At the Hartree-Fock level, CuIn₂PSe₂ [I4̄m2, tetragonal] shows a volume per atom of 27.6 Å^3/atom.
According to LDA, PbHfO3 [R3m] (-2.25% biaxial strain in the (0001) plane) has a volume per atom of 13.4 Å^3/atom. Measurements on unstrained PbHfO3 (Pbam) find a volume of 14.10 Å³/atom (100 K, diffraction).